Computed values

Within HSE06+BSE, thortveitite-type scandium pyrogermanate (space group C2/m, #12) (pressure: 12 GPa) is found to have a median energy of the optical transitions of 8.685 eV.
Within GFN1-xTB (tight binding), HfTi3Se8 (space group C2/m, #12) (remark: doubtful: it relaxed to a cell whose proportions differ from the given one's by over 8%) is found to have a bulk modulus of 69 GPa.
Within DFT-PBEsol, CdHgSe2 (space group P4/mmm, #123) (pressure: 1.5 GPa) is found to have a density of states within about 0.4 eV of the Fermi level of 0.384 states/eV per atom.
Within DFT-PBEsol, CoNiAgAl3 (space group P4mm, #99) is found to have a volume of 13 Å³/atom.
Pd2CoIn (space group P4/mmm) was studied in DFT-HSE06, where its lowest optical phonon at the zone centre (negative if imaginary) equals 115.2 cm⁻¹.
AlIn3S4 (space group C2/m, #12) (Cm chemical order, 0% hetero-pairs) was studied in DFT-PBEsol, where its density equals 4.613 g/cm³, its mean distance to the nearest neighbour equals 2.424 Å, its lattice constant a equals 8.884 Å, its lattice constant b equals 7.750 Å, its lattice constant c equals 11.31 Å and its β of the conventional cell equals 112.6 °.
La3Cu2Sn4 (space group C2/m, #12) (using the La3Au2Sn4 cell parameters) was studied in DFT-PBEsol, where its elastic Debye temperature equals 244.4 K.
L12 Mn3Ge (space group Pm-3m) was studied in PET-OMat-S (machine-learned potential), where its longitudinal speed of sound in a polycrystal equals 5.646 km/s, its transverse speed of sound in a polycrystal equals 2.934 km/s and its elastic Debye temperature equals 424.4 K.
Within PET-OMAD-S+D3(BJ) (machine-learned potential), BiGaSeO6 (space group P312, #149) (using the BiGaTeO6 cell parameters) is found to have a shear modulus (Hill average) of 55.21 GPa, a Young's modulus (Hill average) of 139.7 GPa, an elastic constant C11 of 202.8 GPa, an elastic constant C12 of 83.83 GPa, an elastic constant C13 of 49.21 GPa and an elastic constant C33 of 144.5 GPa.
titanium(III) sulfide (space group R-3, #148) (+1.5% strain applied along the [11-20] axis) was studied in GFN1-xTB (tight binding) (remark: doubtful: it relaxed to a cell whose proportions differ from the given one's by over 8%), where its volume equals 18 Å³/atom.
AgAuSn (space group F-43m, #216) was studied in AM05, where its density of states within about 0.2 eV of the Fermi level equals 0.367 states/eV per atom and its mean Fermi velocity equals 11.19 10⁵ m/s.
indium niobate (space group P2/c, #13) ((001) in-plane biaxial strain of -1%) was studied in MGGAC, where its calculated smallest direct gap equals 4.229 eV.
MgNi2TaO6 (space group R3, #146) was studied in DFT-PBEsol, where its net magnetic moment equals 0.3 μB/atom.
ZrFe2Sn (space group Fm-3m, #225) was studied in r²SCAN+SOC (remark: doubtful: a missing or small moment may come from starting with too little spin, or none), where its hole mass (harmonic mean over directions) equals 0.345 m_e.
Within DFT-r2SCAN, Pb2Sn4ZnCdTe8 (space group Fmmm, #69) is found to have a density of 6.922 g/cm³, a mean distance to the nearest neighbour of 3.054 Å, a lattice constant a of 8.867 Å, a lattice constant b of 12.71 Å, a lattice constant c of 17.78 Å and a mean distance from the Zn site to its 6 nearest neighbours of 3.003 Å.
In experiments on SiO2 (C2221), a = 5.034, b = 8.755, c = 8.212 Å (diffraction, on the paper's own axes). In experiments on unstrained SiO2 (α-tridymite, C2221), the density is 2.26 g/cm³. Within DFT-HSE06, orthorhombic tridymite (silica) (space group C222_1, #20) ((010) in-plane biaxial strain of +2.4%) is found to have a lattice constant a of 5.165 Å, a lattice constant b of 8.842 Å, a lattice constant c of 8.557 Å, a density of 2.042 g/cm³, a mean distance to the nearest neighbour of 1.606 Å and a shortest distance from Si to its first shell of neighbours of 1.603 Å.
Ni3Ti-type TiPt3 ((10-10) in-plane biaxial strain of +1%) was studied in DFT-PBEsol, where its density of states within about 0.4 eV of the Fermi level equals 0.552 states/eV per atom, its energy relative to the unstrained cell equals 4.016 meV/atom and its mean in-plane stress, positive in tension equals 4.493 GPa.
Within DFT-PBEsol, BaSrIn2 (space group R3m, #160) is found to have an elastic Debye temperature of 154.9 K.
MnNiGa (space group P6_3/mmc, #194) was studied in MACE-MPA-0 (machine-learned potential), where its formation energy equals -0.3 eV/atom.
Ti2CrAg (space group P4/mmm, #123) was studied in MACE-MPA-0 (machine-learned potential) (remark: doubtful: it relaxed to a cell whose proportions differ from the given one's by over 8%), where its lowest optical phonon at the zone centre (negative if imaginary) equals 90.81 cm⁻¹.
Within revTPSS, MgHfNi4 (space group F-43m, #216) is found to have a volume of 13 Å³/atom.
In experiments on Ni3Sn (P63/mmc), the band gap is 0 eV (metallic, no gap). Within DFT (LDA), Ni3Sn (space group Fm-3m) is found to have a calculated band gap of 0.0 eV.
Within DFT-r2SCAN, La2Pd3PtAgGa3 (space group Cm, #8) ((001) in-plane biaxial strain of -3%) (remark: doubtful: it relaxed to a cell whose proportions differ from the given one's by over 8%) is found to have a volume of 20 Å³/atom.
Within DFT (LDA), CdSnSeTe (space group P6_3mc, #186) is found to have a calculated band gap of 0.4 eV.